Simulation summary

* In [P63/mmc], (0001) surface, 5.4 Å film: DFT (LDA) E$_{vac}$ − E$_F$ 4.29 eV [measured: In (I4/mmm): work function 4.2 eV]
* monoclinic HfZrSe$_2$Te$_2$ [P2/m], free-standing 2D crystal, 1 layer: DFT (PBE) E$_{vac}$ − E$_F$ 4.86 eV
* orthorhombic TaW intermetallic [Cmmm], (010) face, 6.9 Å film: DFT (PBE) E$_{vac}$ − E$_F$ 4.82 eV
* MnP-type PdSi [Pnma], (001) surface, 12.1 Å film: DFT (LDA) E$_{vac}$ − E$_F$ 4.78 eV
* barium hafnium selenide BaHfSe$_6$, free-standing 2D crystal: rVV10 (remark: doubtful) E$_{vac}$ − E$_F$ 5.70 eV
* MnS2 [Pa-3], (001) surface, 10.9 Å film: DFT (PBE) E$_{vac}$ − E$_F$ 4.88 eV
* orthorhombic TaNb$_2$CN$_2$ (010) surface [Imm2], 8.8 Å film: DFT (r2SCAN) E$_{vac}$ − E$_F$ 3.03 eV
* hexagonal HgSn$_3$ intermetallic [P6$_3$/mmc], (0001) face, 5.5 Å film: DFT (PBEsol) E$_{vac}$ − E$_F$ 4.37 eV
* cubic Li$_2$IrGa intermetallic [F$\bar{4}$3m], (110) face, 6.3 Å film: DFT (PBE) E$_{vac}$ − E$_F$ 3.70 eV
* orthorhombic Ag$_3$Sn intermetallic [Pmmn], (100) face, 4.7 Å film: DFT (LDA) E$_{vac}$ − E$_F$ 4.78 eV
* monoclinic platinum palladium silicide PtPdSi$_2$ (010) surface [P2$_1$/m], 7.2 Å film: DFT (PBE) E$_{vac}$ − E$_F$ 4.77 eV
* HfWO4 [I-4m2], (100) surface, 6.0 Å film: vdW-DF-cx E$_{vac}$ − E$_F$ 3.79 eV
* kotulskite (PdTe) [P6$_3$/mmc], (11$\bar{2}$0) face, 10.5 Å film: WC E$_{vac}$ − E$_F$ 4.75 eV
* rhombohedral SiTiN$_2$ (11$\bar{2}$0) surface [R$\bar{3}$m], 5.6 Å film: DFT (LDA) E$_{vac}$ − E$_F$ 4.38 eV
* TiNbC2 [P4/mmm], (110) surface, 6.6 Å film: WC E$_{vac}$ − E$_F$ 3.75 eV
* Y3Si2I [P-3m1], (11-20) surface, 6.2 Å film: DFT (PBEsol) E$_{vac}$ − E$_F$ 3.52 eV
* rhombohedral Zr$_3$CN (0001) surface [R$\bar{3}$], 10.5 Å film: DFT (PBEsol) E$_{vac}$ − E$_F$ 4.63 eV
* rhombohedral TiSeTe [R3m], free-standing 2D crystal, 5 layers: DFT (LDA) E$_{vac}$ − E$_F$ 5.55 eV
* hexagonal tantalum niobium nitride TaNb$_5$N$_6$ (10$\bar{1}$0) surface [P$\bar{6}$2m], 8.9 Å film: DFT (PBE) E$_{vac}$ − E$_F$ 4.06 eV
* fcc Rh (110) surface, 8.0 Å film: DFT (PBE) E$_{vac}$ − E$_F$ 4.16 eV [measured: work function 4.8 eV ((110) face)]
* L12-ordered Fe$_3$Pt (111) surface, 6.4 Å film: DFT (PBE) E$_{vac}$ − E$_F$ 4.58 eV
* hexagonal hafnium molybdenum nitride HfMoN$_2$ (11$\bar{2}$0) surface [P$\bar{6}$m2], 8.8 Å film: DFT (PBE) E$_{vac}$ − E$_F$ 4.07 eV
* W6Mo [C2/m], (110) surface, 8.6 Å film: DFT (PBEsol) E$_{vac}$ − E$_F$ 4.64 eV
* D019 MoCo$_3$ (10$\bar{1}$0) surface, 8.8 Å film: DFT (PBE) E$_{vac}$ − E$_F$ 4.59 eV
* cubic PtCu$_3$ intermetallic [Pm$\bar{3}$m], (111) face, 8.6 Å film: DFT (PBE) E$_{vac}$ − E$_F$ 4.96 eV
* Cu3Ni [Pm-3m], (111) surface, 4.1 Å film: DFT (PBEsol) E$_{vac}$ − E$_F$ 5.01 eV
* orthorhombic vanadium niobium tantalum carbide V$_2$NbTa$_2$C$_5$ (001) surface [Immm], 15.3 Å film: DFT (r2SCAN) E$_{vac}$ − E$_F$ 4.10 eV
* trigonal PtSSe [P3m1], free-standing 2D crystal, 5 layers: DFT (LDA) (remark: doubtful) E$_{vac}$ − E$_F$ 4.70 eV
* 1T-VTe$_2$, free-standing 2D crystal, 3 layers: r²SCAN+rVV10 (remark: doubtful) E$_{vac}$ − E$_F$ 4.77 eV [measured: VTe2 (P-3m1): work function 4.7 eV (film, 1 layer, (001) face, 300 K, synchrotron photoemission)]
* HfNbSeSTe$_2$, substitutional Bi on the Se site in a sheet, 1 in 6: DFT (PBEsol) E$_{vac}$ − E$_F$ 4.67 eV
* cubic NiAl intermetallic [P2$_1$3], (001) face, 11.6 Å film: DFT (r2SCAN) E$_{vac}$ − E$_F$ 4.40 eV [measured: NiAl (CsCl structure (B2), Pm-3m): work function 4.81 eV ((110) face, photoemission low-energy cutoff)]
* monoclinic PtNiGeSi (010) surface [P2$_1$/m], 5.3 Å film: DFT (PBEsol) E$_{vac}$ − E$_F$ 4.79 eV